Simulation summary

Ta2W3MoN6 (space group P3m1) by PET-OMat-S (machine-learned potential) -> VRH shear modulus G 53.06 GPa, E$_{Hill}$ 149.2 GPa, stiffness matrix element C11 298.4 GPa, stiffness matrix element C12 193.8 GPa, stiffness matrix element C13 252.9 GPa, stiffness matrix element C33 538.2 GPa
tetragonal VMoO$_{5}$ (space group P4/n), sheared by +2.4% between the [001] and [110] axes by DFT-PBEsol -> computed band-gap energy 0.00 eV [observed: unstrained VMoO5 (P4/n): band gap 1.6 eV (photoacoustic spectroscopy)]
Ir3Co3Al2 (space group P-6m2) by SevenNet-l3i5 (machine-learned potential) -> formation energy -0.30 eV atom⁻¹
Pb2HfNbO6 (space group Fm-3m) by optB88-vdW -> density of states within about 0.4 eV of the Fermi energy 0.389 states/eV per atom
cubic Zn$_{2}$AlTaO$_{6}$ (space group Fm$\bar{3}$m) by MACE-MPA-0 (machine-learned potential) -> lowest zone-center optical phonon frequency (negative if imaginary) -316.1 cm-1
trigonal TiAlN$_{2}$ (space group P3m1) by DFT-PBEsol -> lowest zone-center optical phonon frequency (negative if imaginary) 133.2 cm-1
monoclinic PtPdCo$_{2}$Ge$_{4}$ (space group Pm) by DFT-PBE -> formation energy -0.31 eV atom⁻¹
tetragonal Ag$_{6}$ZnTl (space group P4/mmm) by PET-OMAD-S (machine-learned potential) -> K$_{0}$ 92 GPa
cubic ordered Ba$_{0.5}$Sr$_{0.5}$ZrO$_{3}$ (space group Fm$\bar{3}$m) by SevenNet-l3i5 (machine-learned potential) -> longitudinal sound velocity v$_{l}$ (polycrystalline) 6.958 km/s, transverse elastic wave velocity in the polycrystal 3.978 km/s, Debye temperature Θ$_{D}$ from the average sound velocity 532.4 K
GeSi3C3Sn (space group P3m1), at 12 GPa by DFT-r2SCAN -> volume per atom 13.1 A^3/atom
Mg6WSeO12 (space group R-3) by DFT-PBEsol (remark: without LO-TO splitting) -> highest Γ-point phonon frequency 842 cm-1
trigonal Ga$_{2}$NAs (space group P3m1), at 5 GPa by LAK -> density of states within about 0.2 eV of the Fermi energy 0.105 states/eV per atom